ordered GaSb0.75P0.25 [P-43m] was studied in r2SCAN meta-GGA, where its ρ equals 5.288 g cm⁻³, its mean distance to the closest neighbouring atom equals 2.512 Å, its lattice parameter along the a axis equals 5.963 Å and its average distance d_avg from Sb to the 4 nearest atoms equals 2.633 Å. Within DFT (PBEsol), NaLi3AgCl3Br2 [Imm2] is found to have a mean atomic volume of 20.0 Å^3/atom. Within DFT (PBEsol), a germanium substitutional on aluminum (site 1 of 2) in Al2TaNbO8 [Cm] (1 out of 6) is found to have a total spin magnetic moment of the cell of 1 μB and a max. atomic spin moment ms of 0.163 μB. Within DFT (PBE), the (100) surface of MnP-type PdSi [Pnma] (8.4 Å film) is found to have a near-Fermi-level density of states (DOS, window half-width ≈ 0.2 eV) of 0.374 states/eV per atom. Within r2SCAN meta-GGA, a neutral Ru-on-Ge antisite in Ru4GeSi3 [R3] (32-atom cell) (remark: doubtful: the moment doesn't fit the electron count, so bands are partly filled on this k-mesh) is found to have a total spin magnetic moment of the cell of 1.296 μB and a max. atomic spin moment ms of 0.546 μB. Within DFT (PBE), the VCoSi (010) surface [Pnma] (slab thickness = 7.1 Å) is found to have a calculated band gap of 0.00 eV. A (111)-oriented slab of LiAl3 (≈12 Å thick, Al → Mg substitution at the outermost Al sites) was studied in PBE+D3, where its vacuum work function equals 3.86 eV. A sulfur substitutional on selenium in SbSeI [Pnma] (1 out of 8) was studied in PET-OMat-S (machine-learned potential) (remark: doubtful: it includes the strain energy of another functional's geometry), where its ΔE_sub equals 0.03 eV. Within DFT (PBE), the rhombohedral LiNbO3 (11-20) surface [R3c] (slab thickness = 5.2 Å) is found to have a mean distance to the closest neighbouring atom of 1.859 Å, a vertical distance between the film's topmost and bottommost nuclei of 4.840 Å and a smallest interatomic separation of 1.791 Å. Within PBE0@PBE, Bi3AlO6 [R3] is found to have a calculated widest gap in the density of states around EF of 4.149 eV and a calculated E_gap (HOMO-LUMO) of 4.149 eV. When TaN (phase not stated) is measured, the work function is 4.3 eV (film, approximate, gate metal). Within rev-vdW-DF2, the theta-TaN (11-20) surface (slab thickness = 5.9 Å) is found to have a vacuum work function of 4.59 eV. A neutral cobalt-site vacancy (site 1 of 3) in Li4Co3OF8 [Cm] (48-atom host supercell) was studied in PBE0, where its calculated widest gap in the density of states around EF equals 2.169 eV, its calculated E_gap (HOMO-LUMO) equals 2.169 eV, its total spin magnetic moment of the cell equals 22 μB and its max. atomic spin moment ms equals 2.656 μB. Li2TaNbO6 [R3] was studied in MACE-MPA-0 (machine-learned potential), where its bulk modulus K equals 106 GPa. the PbSnSTe (11-20) surface [R3m] (slab thickness = 8.8 Å) was studied in DFT (PBE), where its mean distance to the closest neighbouring atom equals 2.768 Å, its vertical distance between the film's topmost and bottommost nuclei equals 6.901 Å and its smallest interatomic separation equals 2.631 Å. Ta2NbN3 [P-62m] was studied in TPSS, where its near-Fermi-level density of states (DOS, window half-width ≈ 0.4 eV) equals 0.112 states/eV per atom. the RuCoAl2 (110) surface [P4/mmm] (slab thickness = 6.2 Å) was studied in DFT-LDA, where its near-Fermi-level density of states (DOS, window half-width ≈ 0.2 eV) equals 1.065 states/eV per atom, its spin polarization near the Fermi level equals -23.86 % and its max. atomic spin moment ms equals 0.411 μB. A neutral iridium self-interstitial in hcp Ir [P6_3/mmc] (36 atoms per supercell, pure elements as reference) was studied in DFT (PBEsol), where its formation energy equals 10.19 eV. Zr3Ru3V2Si [P-6] was studied in DFT (PBE) (remark: doubtful: the cell and its end members may not have kept one structure), where its excess enthalpy over a mechanical mixture of P-62m ZrRuSi and P-62m ZrRuV equals 26.90 meV/atom. HfNbCN [R3m] was studied in MACE-MPA-0 (machine-learned potential), where its mean atomic volume equals 11.5 Å^3/atom. TaNb2CN2 [P3m1] was studied in DFT (PBE), where its near-Fermi-level density of states (DOS, window half-width ≈ 0.4 eV) equals 0.393 states/eV per atom. A 2D slab of hexagonal GaTe (1L nanosheet) was studied in PBE+D3, where its electron affinity χ equals 3.80 eV. The (001) surface of SnSi3 [Cmcm] (6.0 Å film, hydrogen-capped) was studied in GLLB-SC, where its calculated minimum vertical band gap equals 2.261 eV. the YInN2 (001) surface [I4_1/amd] (slab thickness = 9.3 Å) was studied in DFT (PBEsol), where its mean distance to the closest neighbouring atom equals 2.285 Å, its vertical distance between the film's topmost and bottommost nuclei equals 7.026 Å and its smallest interatomic separation equals 2.242 Å. Within PBE0@PBE, the BaNCSCl (010) surface [P2_1/m] (slab thickness = 6.9 Å) is found to have a calculated band gap of 5.69 eV. A selenium substitutional on sulfur (next to 3 Co and 1 S) in FeCo3S8 [R-3] (1 out of 16) was studied in DFT (PBEsol), where its lattice parameter along the a axis equals 7.640 Å, its lattice parameter c equals 9.345 Å, its mean distance between the dopant and its 4 nearest neighbours equals 2.308 Å and its relative change in mean atomic volume equals 1.112 %. Within DFT (PBE), a neutral Sn-on-Si antisite (site 5 of 8) in Si8Ge7Sn [Cm] (48-atom cell, from the pure elements) is found to have a formation energy of 0.33 eV. Experimentally, Rb2S (Fm-3m) has a volume of 37.31 Å³/atom (diffraction). Within PET-OMat-S (machine-learned potential), antifluorite Rb2S is found to have a mean atomic volume of 40.1 Å^3/atom. Within PET-MAD-S 1.6 (machine-learned potential), VMo3Te2S6 [Pm] (remark: doubtful: it includes the strain energy of another functional's geometry) is found to have an excess enthalpy over a mechanical mixture of Pm VMo3Te8 and Pm VMo3S8 of -49.87 meV/atom. A neutral lead antisite on the tin site in Pb2SnTiO6 [P4mm] (40-atom host supercell) was studied in DFT (PBEsol), where its mean outward NN displacement Δr around the defect equals 0.064 Å and its max. displacement of host atoms equals 0.099 Å. Within DFT (PBEsol), the ordered Zr0.5Ti0.5Si (100) surface [Pmn2_1] (slab thickness = 7.5 Å) is found to have a vacuum work function of 3.78 eV. A 2D slab of NbW2S6 [Cm] (1L nanosheet) was studied in r2SCAN meta-GGA, where its vacuum work function equals 5.94 eV. TaMoCN [P3m1] was studied in DFT (PBE), where its near-Fermi-level density of states (DOS, window half-width ≈ 0.4 eV) equals 0.309 states/eV per atom.